* trigonal TaFe$_{2}$P$_{2}$ (P-3m1): optPBE-vdW formation energy -0.55 eV/atom
* cubic CaAu$_{4}$Sn (F-43m): r2SCAN formation energy -0.41 eV/atom
* cubic FeIr$_{2}$Ge (Fm-3m): PBEsol formation energy 0.01 eV/atom
* hexagonal LaSb (P6$_{3}$/mmc): PET-OMat-S (machine-learned potential) formation energy -1.11 eV/atom; vs experiment: LaSb (Fm-3m): formation enthalpy -261.1 kJ/mol, or -1.353 eV/atom (300 K, direct-reaction isoperibol calorimetry)
* orthorhombic NbSnSi6C4Ge4 (Amm2, No. 38): optB86b-vdW (remark: doubtful: it includes the strain energy of another functional's geometry) formation energy 0.30 eV/atom
* orthorhombic W$_{3}$C (Pnma): PBEsol formation energy 0.09 eV/atom
* hexagonal CSe$_{2}$ (P6$_{3}$/mmc): MACE-MPA-0 (machine-learned potential) (remark: doubtful: it includes the strain energy of another functional's geometry) formation energy 1.55 eV/atom
* monoclinic TaNbWS$_{6}$ (Cm): PET-MAD-S 1.6 (machine-learned potential) (remark: doubtful: it includes the strain energy of another functional's geometry) formation energy -1.06 eV/atom